DFT results

Cl [P2$_{1}$/c], P = 3 GPa
functional: BEEF-vdW
remark: doubtful: it relaxed to a cell whose proportions differ from the given one's by over 8%
V/N: 25.5 Å³ per atom
experiment: Cl (Cmce) at ambient pressure: volume = 28.35 Å³/atom (100 K, diffraction)

Al1 Ga3 In2 P6 [P3m1]
functional: PBEsol
ΔH$_{f}$: -0.33 eV/atom

Cu1 Hf1 Ir2 [I4/mmm], cell parameters taken from TaIr$_{2}$Cu
functional: r2SCAN
intrinsic resistivity at 300 K: 21.7 μΩ cm

Ir1 Pd2 Zn1 [I4/mmm]
functional: PBEsol
Debye characteristic temperature from elastic data: 314.5 K